DFT results

BEEF-vdW predicts that Y2RuP in Amm2, orthorhombic has an average DOS within approximately ±0.2 eV of the Fermi level of 0.563 states/eV per atom and an average v_F of 3.143 10⁵ m/s.
r²SCAN gives Cs3Au2Br in Immm, orthorhombic (at p = 2 GPa) a lowest optical-branch frequency at the BZ center (negative for an imaginary mode) of 16.08 cm^-1.
DFT-LDA predicts that CuAlBr4 in I-4, tetragonal (remark: without LO-TO splitting) has a highest Γ-point phonon frequency of 386 cm^-1.
r2SCAN+SOC predicts that Ga3AlBi3As in Pm, monoclinic has an E_form of -0.06 eV per atom.
PET-MAD-S 1.6 (machine-learned potential) gives In4PAsSb2 in I-4, tetragonal a G_Hill of 23.44 GPa, a modulus of elasticity (Hill average) of 60.96 GPa, an elastic modulus C11 of 70.86 GPa, an elastic modulus C12 of 40.49 GPa, an elastic modulus C13 of 41.17 GPa and an elastic modulus C33 of 70.87 GPa.
As measured, KO3 (I4/mcm) has a formation enthalpy of -259.8 kJ/mol (powder). MS1 predicts that KO3 in P21, monoclinic (remark: doubtful: it includes the strain energy of another functional's geometry) has an E_form of -0.60 eV per atom.
GGA-PBEsol predicts that Ga3As2Sb in P3m1, trigonal has a lowest optical-branch frequency at the BZ center (negative for an imaginary mode) of 44.18 cm^-1, a κ_l,avg (300 K) of 19.94 W/mK, a lattice thermal conductivity perpendicular to the c axis at 300 K of 21.34 W/mK, a c-axis lattice thermal conductivity at 300 K of 17.12 W/mK and a direction-averaged lattice contribution to the thermal conductivity at 300 K with every element isotopically pure of 20.33 W/mK.
PBEsol+DMFT predicts that L12 MnNi3 (biaxial ε_∥ = -1.6%, (001) plane) has a largest local d moment surviving at long times in the paramagnet of 3.393 μB and a largest instantaneous d-shell magnetic moment of 3.584 μB.
r²SCAN predicts that CdSnGeO4 in Pmc21, orthorhombic has a theoretical E_g^dir of 1.139 eV.
SCAN gives Mo2Cr3Fe in R-3m, rhombohedral an average DOS within approximately ±0.2 eV of the Fermi level of 1.294 states/eV per atom.
PET-OMat-S (machine-learned potential) predicts that Zr3Al3Si2C4 in P-3m1, trigonal (remark: without LO-TO splitting) has a highest Γ-point phonon frequency of 625 cm^-1.
DFT-LDA predicts that Nb2W5 in R-3m has an average DOS within approximately ±0.2 eV of the Fermi level of 0.407 states/eV per atom.
r²SCAN predicts that pyrite-type GeN2 has a lowest optical-branch frequency at the BZ center (negative for an imaginary mode) of 226.9 cm^-1.
HSE gives MgAgO2 in Cmmm, orthorhombic an average DOS within approximately ±0.2 eV of the Fermi level of 0.158 states/eV per atom.
mTASK predicts that Ga2AlN2P in P3m1 (+2% biaxial strain in the (11-20) plane) has an average DOS within approximately ±0.2 eV of the Fermi level of 0.040 states/eV per atom.
r2SCAN+D3(BJ) gives PbCdBr2I2 in C2/m, monoclinic (remark: without LO-TO splitting) a highest Γ-point phonon frequency of 136 cm^-1.
GGA-PBEsol gives BaCu2InSn in I-4m2, tetragonal an atomic volume of 22.8 Å^3/atom.
GGA-PBEsol gives ZrPtGe in F-43m a directional harmonic mean hole mass ⟨1/m_h*⟩⁻¹ of 0.393 m_e, a G_Hill of 65.08 GPa, a modulus of elasticity (Hill average) of 171.9 GPa, an elastic modulus C11 of 224.8 GPa and an elastic modulus C12 of 127.3 GPa.
GGA-PBEsol predicts that GaAlNP in R3m, rhombohedral (remark: without LO-TO splitting) has a highest Γ-point phonon frequency of 666 cm^-1.
HSEsol gives Cu2HgSnSTe3 in Cm (at 4.5 GPa) an atomic volume of 25.2 Å^3/atom.
GGA-PBEsol gives Sr5MgS6 in C2/m (-1.2% uniaxial strain along [010]) an atomic volume of 25.0 Å^3/atom.
Experimentally, CuGaSe2 (chalcopyrite, I-42d) has a band gap of 1.67 eV. HSE gives CuAu-ordered CuGaSe2 a theoretical band gap of 0.95 eV.
GGA-PBEsol gives VCoSi in F-43m an E_form of -0.61 eV per atom.
r2SCAN+D3(BJ) predicts that Hf3S3Se2Te in P3m1, trigonal (+2.25% (0001) biaxial strain, out-of-plane dimension fixed) (remark: without LO-TO splitting) has a highest Γ-point phonon frequency of 303 cm^-1.